Boltzmann equation in r2SCAN+rVV10 gives monoclinic Zn$_2$Sn$_2$As$_3$P in C2, monoclinic a fraction of the phonon thermal conductivity carried by interband tunneling at 300 K (r2SCAN BTE) of 1.00 %, a max/min LTC anisotropy at 300 K (DFT-r2SCAN + BTE) of 1.11, a lattice thermal conductivity along the least conductive direction at 300 K (BTE, r2SCAN) of 17.53 W/m·K, a mean relative spectral width of the phonon modes at 300 K from Boltzmann transport theory at the r²SCAN level of 1.10 % and a directionally averaged lattice thermal conductivity κ$_L$ at 300 K from the r2SCAN phonon BTE of 18.55 W/m·K. Experimentally, ZnSnP0.5As1.5 (alloy, I-42d) has a thermal conductivity of 2.8 W/(m K) (300 K, flash thermal diffusivity).

Boltzmann equation in r2SCAN+rVV10 predicts that rhombohedral ordered Ge$_{1.5}$Si$_{0.5}$Te$_3$ in R$\bar{3}$, rhombohedral has a fraction of the phonon thermal conductivity carried by interband tunneling at 300 K (r2SCAN BTE) of 12.00 %, a max/min LTC anisotropy at 300 K (DFT-r2SCAN + BTE) of 1.90, a lattice thermal conductivity along the least conductive direction at 300 K (BTE, r2SCAN) of 0.54 W/m·K, a mean relative spectral width of the phonon modes at 300 K from Boltzmann transport theory at the r²SCAN level of 1.40 % and a directionally averaged lattice thermal conductivity κ$_L$ at 300 K from the r2SCAN phonon BTE of 0.86 W/m·K.

Boltzmann equation in r2SCAN gives monoclinic LaSbSiO$_6$ in P2$_1$/c, monoclinic a fraction of the phonon thermal conductivity carried by interband tunneling at 300 K (r2SCAN BTE) of 9.44 %, a max/min LTC anisotropy at 300 K (DFT-r2SCAN + BTE) of 2.19, a κ$_{lat}$ along the lowest-conductivity axis (T = 300 K, r²SCAN) of 2.30 W/m·K, a mean relative spectral width of the phonon modes at 300 K from Boltzmann transport theory at the r²SCAN level of 1.41 % and a directionally averaged lattice thermal conductivity κ$_L$ at 300 K from the r2SCAN phonon BTE of 3.48 W/m·K.

Boltzmann equation in r2SCAN gives triclinic WO3 in P-1 a fraction of the phonon thermal conductivity carried by interband tunneling at 300 K (r2SCAN BTE) of 11.52 %, a ratio of the largest to the smallest principal lattice thermal conductivity at 300 K calculated with r2SCAN of 1.6, a κ$_{lat}$ along the lowest-conductivity axis (T = 300 K, r²SCAN) of 5.43 W/m·K, a r2SCAN average phonon linewidth-to-frequency ratio at 300 K of 1.8 % and a directionally averaged lattice thermal conductivity κ$_L$ at 300 K from the r2SCAN phonon BTE of 6.93 W/m·K.

Boltzmann equation in r2SCAN predicts that tetragonal Mg$_3$(SO$_4$)$_2$(OH)$_2$ in P4$_3$2$_1$2, tetragonal has a fraction of the phonon thermal conductivity carried by interband tunneling at 300 K (r2SCAN BTE) of 39.76 % and a mean relative spectral width of the phonon modes at 300 K from Boltzmann transport theory at the r²SCAN level of 5.71 %.

Boltzmann equation in r2SCAN predicts that orthorhombic LiAl$_2$PS$_2$ in Pnnm, orthorhombic has a fraction of the phonon thermal conductivity carried by interband tunneling at 300 K (r2SCAN BTE) of 1.05 %, a max/min LTC anisotropy at 300 K (DFT-r2SCAN + BTE) of 4.35, a lattice thermal conductivity along the least conductive direction at 300 K (BTE, r2SCAN) of 7.33 W/m·K, a mean relative spectral width of the phonon modes at 300 K from Boltzmann transport theory at the r²SCAN level of 0.76 % and a directionally averaged lattice contribution to the thermal conductivity at 300 K (DFT, r2SCAN) of 19.8 W/m·K.